Ba4PdP (P2/m, No. 10) by r2SCAN+rVV10 → N(E_F) 0.45 per eV per atom, bare electronic specific heat coefficient γ 6.30 mJ/(mol K²)
Y2P (R-3m) by r2SCAN+rVV10 → N(E_F) 0.55 per eV per atom, bare electronic specific heat coefficient γ 3.90 mJ/(mol K²)
Sr3N (P63/mcm, No. 193) by r2SCAN+rVV10 → N(E_F) 0.46 per eV per atom, bare electronic specific heat coefficient γ 4.32 mJ/(mol K²)
Y2Ni7 (R-3m) by DFT (r2SCAN) → N(E_F) 0.76 per eV per atom, bare electronic specific heat coefficient γ 16.20 mJ/(mol K²); vs lab value: Sommerfeld coefficient = 52.29 mJ/(mol K²) (at low temperatures, by calorimetry, on a polycrystal)